C6HCl4NO2 (P-1): calculated and measured properties

Volume. Calculations give 15.59 Å³/atom with r2SCAN+rVV10. In the lab it is 16.62 Å³/atom (293 K, diffraction).